## In4Ba5Te4S7 (Imm2)
revPBE results
lattice constant a: 4.463 Å
b lattice parameter: 40.403 Å
unit-cell edge length c: 7.571 Å
experiment: a = 4.376, b = 39.11, c = 7.345 Å (293 K, diffraction, on the paper's own axes)